Measurements on Ga2O3 (R-3c) find a band gap of 5.1 eV (α, corundum). At the r²SCAN level, corundum-type gallium(III) oxide shows a calculated band gap of 3.55 eV.
At the HSE06@PBE level, Cd₂ZnTe₃ (Imm2, no. 44) (biaxially strained by -3% in the (010) plane) shows a calculated band gap of 1.53 eV.
At the HSE06@PBE level, Ga3Al2P5 (Cm) (-3% uniaxial strain along [100]) shows a calculated band gap of 1.91 eV.
According to PBE+D3(BJ), WMo₃S₈ (Imm2, no. 44) (biaxially strained by -0.75% in the (010) plane) has a calculated band gap of 0.82 eV.
According to r²SCAN, WAlN₂ (P3m1, no. 156) (biaxially strained by -1.5% in the (0001) plane) has a calculated band gap of 0.00 eV.
According to GGA-PBEsol, manganese(II) sulfide (MnS) (R3̄m, no. 166) (biaxially strained by +0.8% in the (0001) plane) has a calculated band gap of 0.42 eV.
According to r²SCAN+rVV10, CeAl4 (I4/mmm) has a calculated band gap of 0.00 eV.
At the HSE level, Nb2TiVO8 (Cm) (-1.6% biaxial strain in the (001) plane) shows a calculated band gap of 0.00 eV.
At the HSE06@PBE level, a sheet of GeSb2Te4 (+1.5% biaxial strain in its plane) shows a calculated band gap of 0.61 eV.
According to HSE, InAlPAs (Pmm2, no. 25) (uniaxially strained by +2% along [100]) has a calculated band gap of 1.87 eV.
Measurements on GaTe0.5Se0.5 (alloy, monoclinic, C2/m) find a band gap of 1.8 eV (nanostructure, photoluminescence). According to HSE06@PBE, Ga₂TeSe (P3m1, no. 156) (uniaxially strained by +0.8% along [112̄0]) has a calculated band gap of 0.48 eV.
At the GGA-PBE level, TaVCN (Pmm2, no. 25) (uniaxially strained by +1.5% along [100]) shows a calculated band gap of 0.00 eV.
According to GGA-PBEsol, InGa₃Al₂N₆ (P3m1, no. 156) (biaxially strained by -1% in the (112̄0) plane) has a calculated band gap of 1.04 eV.
According to GGA-PBE, Fe2CoPd (P4/mmm) (-3.6% biaxial strain in the (001) plane) has a calculated band gap of 0.00 eV.
According to PBEsol0, Li₈SiGeO₈ (Amm2, no. 38) has a calculated band gap of 6.98 eV.
At the HSE level, cubic perovskite cesium lead trifluoride (uniaxially strained by +1.5% along [001]) shows a calculated band gap of 3.70 eV.
Experiment gives SiO2 (amorphous, fused silica) a band gap of 9.0 eV (298 K). At the WC level, orthorhombic tridymite (silicon dioxide) (C222₁, no. 20) shows a calculated band gap of 5.83 eV.
According to HSE, GeSb2S2Te2 (R3m) (remark: doubtful: the step to a band edge, which was taken from another method's bands, may not hold here) has a calculated band gap of 0.42 eV.
According to r²SCAN, LuScAl₂O₆ (I4̄2m, no. 121) (with the lattice vectors of LaScAl₂O₆) has a calculated band gap of 3.31 eV.
At the GW (G0W0@PBE) level, InGa₄AlN₆ (P3m1, no. 156) shows a calculated band gap of 2.02 eV.
In the lab, Mg0.5Zn0.5O (alloy) shows a band gap of 4.5 eV (film). At the HSE06@PBE level, MgZnO₂ (Pmmn, no. 59) shows a calculated band gap of 4.28 eV.
According to GGA-PBE, TiSiC2 (P63mc) has a calculated band gap of 1.20 eV.
In experiments on BiS2 (C2/m), the optical gap is 1.1 eV (at an unstated temperature, by UV-Vis-NIR spectroscopy). According to r²SCAN+D3(BJ), bismuth disulfide (BiS₂) (C2/m, no. 12) has a calculated band gap of 1.33 eV.
According to AM05, Be₃Al (P6̄m2, no. 187) has a calculated band gap of 0.00 eV.